Cd2SiTe4 [I-42m] by DFT (PBEsol) => volume per atom 33.3 A^3/atom
C4Cl4S3 [No. 2], at a pressure of 3 GPa by SevenNet-l3i5+D3(BJ) (machine-learned potential) => volume per atom 16.6 A^3/atom [measured: C4Cl4S3 (P-1) at ambient pressure: volume = 21.18 Å³/atom (180 K, diffraction)]
Au4Pd5 [No. 12] by r2SCAN meta-GGA => volume per atom 16.1 A^3/atom
AlAu3O6 [No. 2] by MACE-MPA-0+D3(BJ) (machine-learned potential) => volume per atom 12.5 A^3/atom